Simulation summary

CoTcO3 in R3c, (01-12) surface / DFT-r2SCAN (remark: may be polar) / surface energy 1.5 J/m2
Cs5Li3Al6TiF30 in Cm / DFT-r2SCAN / volume 16 Å³/atom
Rh4Cu in R-3m / DFT-r2SCAN / volume 13 Å³/atom
MgNiZrO4 in P2/c / r2SCAN+U / volume 11 Å³/atom
TiCrGe(11-21) slab in P-62m / DFT-PBEsol / surface energy 2.1 J/m2
alpha-MoSi2 / DFT-PBEsol / volume 13 Å³/atom; vs expt.: volume 13.42 Å³/atom (diffraction)
SrNi2H6 in P6/mmm / DFT-r2SCAN / energy of formation -0.3 eV/atom
Ba3O2(O2) in I4/mmm / DFT-r2SCAN / net moment 0.0 μB/atom
BeB12N2 in R-3m / r2SCAN+rVV10 / volume 7 Å³/atom
Zn7Fe2O10 in R3m / r2SCAN+U / energy of formation -1.7 eV/atom
Li2PtO2 in Immm / DFT-r2SCAN / shear modulus 48 GPa / Young's modulus 124 GPa
ScIn5O4 in P-3m1 / DFT-r2SCAN / net moment 0.0 μB/atom
VCr2CoAs3 in P-3m1 / r2SCAN+rVV10 / largest atomic moment 3.14 μB / magnetisation 0.07 T / size of the spin polarisation at Fermi level 33 % / lead of parallel spins over the best other order -129 meV per magnetic atom
Mn6InSb in P-6m2 / DFT-r2SCAN / energy of formation 0.0 eV/atom
Pd3S8 in R-3 / DFT-r2SCAN / volume 18 Å³/atom
NbWCo2 in C2/m / DFT-r2SCAN / energy of formation 0.0 eV/atom
Nd(CN2)F in P-6m2 / r2SCANh (remark: 4f moments left out) / net moment 0.0 μB/atom
Be4In3AlB4S16 in P-4 / DFT-HSE06 / calculated band gap 3.1 eV
MgZnScAlS5(11-20) slab in P3m1 / DFT-r2SCAN / surface energy 0.6 J/m2
Sc5Sb3Te12 in C2/m, without spin polarization / r2SCAN+rVV10 / volume 31 Å³/atom
Ti3MoFe8 in R3m / DFT-r2SCAN / gain of a spin spiral over the lowest collinear order 0.0 meV per magnetic atom / twist of the spin spiral 0 ° per nm / angle from collinear of the spiral's nearest spins that turn 0.00 °
Zn3CoTe5 in Pm / r2SCAN+rVV10 (remark: the magnetic order is undecided) / net moment 0.0 μB/atom
TlPr2MnTe5 in P1 / DFT-r2SCAN / energy of formation -1.2 eV/atom
Pb2TiO3 in P2_1/m / r2SCAN+U+rVV10 / energy of formation -2.1 eV/atom